DFT results

| crystal | symmetry | system | functional | remark | static dielectric constant κ | measured |
|---|---|---|---|---|---|---|
| CsRbTe | P4/nmm | (001) biaxial strain, ε∥ = +3%, ε⊥ = 0 | PBEsol | - | 6.7 | - |
| GaAlB2N4 | Cm | - | PBEsol | - | 10.5 | - |
| ZnInAlSe3Te | P1 | - | PBEsol | doubtful | 11.2 | - |
| RbAlTe2 | I4/mcm | - | SG4 | - | 9.1 | - |
| Li2TeS3 | Cc | - | PBEsol | - | 26.4 | - |
| MgCdZn2S4 | R3m | -1.2% [11-20] uniaxial strain | PBEsol | - | 8.7 | - |
| Li2TlGaTe4 | I-4 | -1% [001] uniaxial strain | PBEsol | doubtful | 12.7 | - |
| LaGaF6 | R-3 | constrained to the LaRhF6 lattice | PBEsol | - | 7.1 | - |
| LaIrH6 | R-3m | +1.2% (11-20) biaxial strain | PBEsol | - | 29.4 | - |
| Sc3CuO6 | P-1 | -1.5% (010) biaxial strain | PBEsol | doubtful | 19.1 | - |
| Mg2CdZnSeS3 | Cm | - | PBEsol | - | 8.3 | - |
| AgCaAsS4 | I-4 | - | r2SCAN | - | 8.0 | - |
| La2Ti2O7 | C2/m | - | r2SCAN+D3(BJ)-ATM | - | 12.3 | La2Ti2O7 (P21): static permittivity = 50 (ceramic) |
| yttrium indium oxide (YInO3) | Pnma | at 3 gigapascals | r2SCAN | - | 34.8 | YInO3 (P63cm) at ambient pressure: static permittivity = 10 (295 K, impedance spectroscopy) |
| BeCdSe2 | P-4m2 | - | r2SCAN+D4 | - | 9.4 | - |
| Rb2Li2PbO4 | C2/m | - | r2SCAN | - | 11.0 | - |
| Rb2NaIrCl6 | I4/m | - | r2SCAN | - | 6.5 | - |
| LiCl2 | P-1 | - | r2SCAN | doubtful | 5.7 | - |
| barium hexafluorotitanate (BaTiF6) | R-3m | - | PBEsol | - | 13.0 | - |
| SrAl2S2Se2 | Cccm | - | PBEsol | - | 9.2 | - |
| double perovskite Ba2ScNbO6 | - | - | r2SCAN | - | 47.2 | Ba2ScNbO6 (phase not stated): static permittivity = 35.7 (ceramic, microwave) |
| MgGeSb2O8 | C2/m | - | r2SCAN+D3(BJ)-ATM | - | 12.2 | - |
| SnPbSi2O8 | Cmmm | - | PBEsol | doubtful | 16.3 | - |
| Y2Se2S | P-1 | - | r2SCAN | - | 15.4 | - |